First-principles data

1. Ti2MnFe (space group P4/mmm): r2SCAN meta-GGA EFG tensor eigenvalue V_zz for Ti -0.02 ×10²¹ V/m², EFG tensor eigenvalue V_zz for Mn -0.76 ×10²¹ V/m², (V_xx − V_yy)/V_zz at the Mn site 0.00, abs(C_Q) for Mn 6.09 MHz, max. NQR freq. (Mn) 1.83 MHz, EFG tensor eigenvalue V_zz for Fe 1.09 ×10²¹ V/m²
2. Na2Li2PdO4 (space group C2/m): r2SCAN meta-GGA average electron effective mass 1.20 m₀
3. scheelite GdTaO4: r2SCAN meta-GGA AFM–PM transition temperature T_N 2.2 K, MFA critical temperature T_c 3.3 K, T_CW -3.2 K, magnon bandwidth W 0.25 meV, maximum magnon propagation speed 0.098 km/s, minimum spin-wave velocity 0.08 km/s; vs observed: GdTaO4 (C2/c): Curie-Weiss temperature = -2.77 K (fitted from 50 to 300 K, by magnetic susceptibility, on a polycrystal)
4. Nd12C6I17 (space group C2/c): r²SCAN+rVV10 E_form -1.35 eV atom⁻¹
5. Ca2V(PO4)(P2O7) (space group P2_1/c): r²SCAN+U average Ca Bader charge 1.69 e, average V Bader charge 2.05 e, average P Bader charge 3.87 e, average O Bader charge -1.55 e
6. Na3PS4 (space group I-43m): r2SCAN meta-GGA 3p-projected electron count per P site in the occupied bands 2.8, 3p-projected electron count per S site in the occupied bands 4.8, barycentre of the filled part of the S 3p band referenced to the valence band edge E_v -2.07 eV
7. Pd8Al2S (space group C2/m): r2SCAN meta-GGA volume-specific absorption cross-section σ_abs/V of a small sphere in H₂O (400–700 nm) 17 μm²/μm³, volume-specific absorption cross-section σ_abs/V of a small sphere in H₂O (700–1350 nm) 5.9 μm²/μm³
8. C11H11N3O4 (space group P-1): r²SCAN+rVV10 shifted to the HSE06 gap RI at 589 nm (vibration direction 5° from a) 1.61, principal index of refraction at λ = 589 nm with vibration direction 24° from c 1.98, refractive index n at 21° from [010] (λ = 589 nm) 2.03
9. TbCuS2 (space group P2_1/c): r2SCAN meta-GGA 5d-projected electron count per Tb site in the occupied bands 1.9, 3d-projected electron count per Cu site in the occupied bands 9.7, barycentre of the filled part of the Cu 3d band referenced to the valence band edge E_v -2.14 eV, 3p-projected electron count per S site in the occupied bands 4.8, barycentre of the filled part of the S 3p band referenced to the valence band edge E_v -3.38 eV
10. ScMgGe2 (space group P4/mmm): r2SCAN meta-GGA bulk modulus B_0 77 GPa
11. Pd6Ag2BP (space group R-3): r2SCAN meta-GGA EFG tensor eigenvalue V_zz for Ag -2.85 ×10²¹ V/m², (V_xx − V_yy)/V_zz at the Ag site 0.01, EFG tensor eigenvalue V_zz for B -0.09 ×10²¹ V/m², (V_xx − V_yy)/V_zz at the B site 0.02, abs(C_Q) for B 0.091 MHz, max. NQR freq. (B) 0.046 MHz
12. Eu2Co(BO3)2 (space group C2/m): r²SCAN+U mean local plus induced spin moment per Eu atom 6.98 Bohr magnetons, mean local plus induced spin moment per Co atom 2.97 Bohr magnetons